Simulation summary

* UCsO3 in Pm-3m: r2SCAN meta-GGA volume per atom 17 Å³ per atom
* Ta8N13 in C2/m: r2SCAN meta-GGA volume per atom 13 Å³ per atom
* CdLa3NaO6 in R-3c: r2SCAN meta-GGA volume per atom 15 Å³ per atom
* Ta4Rh3 in P6/mmm: r2SCAN meta-GGA volume per atom 16 Å³ per atom
* Bi2InAu2 in P63/mmc: r²SCAN+rVV10 volume per atom 26 Å³ per atom
* Ga3Sc6Au2AgO15 in Cmc21: r2SCAN meta-GGA volume per atom 12 Å³ per atom
* tolovkite (IrSbS) in P213: r²SCAN+rVV10 volume per atom 19 Å³ per atom [expt.: IrSbS (Pca21): volume 18.23 Å³/atom (diffraction)]
* RhNiPrAs2 in P4/nmm: r2SCAN meta-GGA volume per atom 17 Å³ per atom
* Nb4MnAlSi2 in I4/mcm: r2SCAN meta-GGA volume per atom 16 Å³ per atom
* InZrF7 in P21/c: r2SCAN meta-GGA volume per atom 14 Å³ per atom
* Pd2NiTe2 in C2: r2SCAN meta-GGA volume per atom 20 Å³ per atom
* TiSiN2 in Pmma: r2SCAN meta-GGA volume per atom 10 Å³ per atom